Computed values

orthorhombic cesium metaniobate [Amm2, no. 38]
functional: DFT (r2SCAN)
atomic volume: 18 Å^3/atom
measured: CsNbO3 (P21/c): volume = 18.67 Å³/atom (diffraction)

trigonal ordered MgS₀.₅Te₀.₅ [P3m1, no. 156]
functional: DFT (PBE)
atomic volume: 28 Å^3/atom

monoclinic AlAs₆Ga₅ [Cm, no. 8]
functional: DFT (r2SCAN)
calculated band-gap energy: 1.1 eV

CuPt-ordered In₀.₅Ga₀.₅As
functional: DFT (LDA)
c44: 30.16 GPa
VRH Poisson's ratio: 0.278
Vickers hardness HV from an empirical formula: 5.060 GPa
polycrystalline longitudinal sound velocity: 4.447 km s⁻¹
polycrystalline shear wave velocity: 2.465 km s⁻¹
Debye temperature derived from elastic moduli: 278.9 K

monoclinic Au₃Pd [C2/m, no. 12], (100) biaxial strain, ε = +0.8%
functional: SevenNet-l3i5 (machine-learned potential)
atomic volume: 18 Å^3/atom

B1 scandium(III) nitride
functional: AM05
VRH Poisson's ratio: 0.185
polycrystalline longitudinal sound velocity: 9.906 km s⁻¹
polycrystalline shear wave velocity: 6.160 km s⁻¹
Debye temperature derived from elastic moduli: 904.1 K
measured: Debye temperature = 721 K

AgLiCuS2 [I-4m2], at 2 GPa
functional: PET-OMat-S (machine-learned potential)
atomic volume: 16 Å^3/atom

rhombohedral AgMo [R-3m, no. 166]
functional: PW91
E_f: 0.5 eV per atom

SnMoS4 [Imma]
functional: DFT (PBEsol)
atomic volume: 22 Å^3/atom

hexagonal NiRu₃ [P-6m2, no. 187], (0001) biaxial strain, ε = +2%
functional: DFT (PBE)
lowest ω_opt(Γ) (< 0 if imaginary): 124.0 cm-1

trigonal MnNbP₂ [P-3m1, no. 164], pressurized to 1.5 GPa
functional: rSCAN
calculated band-gap energy: 0.0 eV

monoclinic Al₆N₈SiZn [Pm, no. 6], +1.5% biaxial strain parallel to (010), zero out-of-plane strain
functional: DFT (PBE)
calculated minimum vertical band gap: 3.488 eV

tetragonal hafnium dioxide, ε = +2% along [001], all other strain components zero
functional: DFT (PBEsol)
calculated minimum vertical band gap: 4.727 eV
measured: unstrained HfO2 (monoclinic, P21/c): smallest direct gap = 5.61 eV (powder, 300 K, diffuse reflectance)

cubic perovskite calcium ruthenium trioxide
functional: DFT (PBE)
remark: not the ground state; doubtful
largest local magnetic moment (spin contribution): 1.149 μ_B

Ti2VCN2 [P3m1]
functional: DFT (PBE)
atomic volume: 9 Å^3/atom

rhombohedral MoNaO₂ [R-3m, no. 166], (11-20) biaxial strain, ε = -0.75%
functional: DFT (PBEsol)
atomic volume: 10 Å^3/atom